Li2BaSnS4 (I-42m): theory against experiment

Density. Calculations give 3.46 g/cm³ with r²SCANh, 3.55 g/cm³ with vdW-DF-cx, 3.51 g/cm³ with r²SCAN+rVV10, 3.45 g/cm³ with r2SCAN and 3.4 g/cm³ with PBE. Measurements give 3.52 g/cm³ (tetragonal, calculated from X-ray cell).

Band gap. Calculations give 4.45 eV with DD-RSH-CAM with spin-orbit coupling, 2.93 eV with r2SCAN, 3.60 eV with r²SCANh, 2.39 eV with vdW-DF-cx, 2.42 eV with PBE, 4.33 eV with DD-r²SCANH with spin-orbit coupling, 3.55 eV with TASK, 3.44 eV with mBJ, 2.89 eV with r²SCAN+rVV10, 4.35 eV with G0W0 with spin-orbit coupling and 3.58 eV with HSE06. In the lab it is 3.07 eV (powder).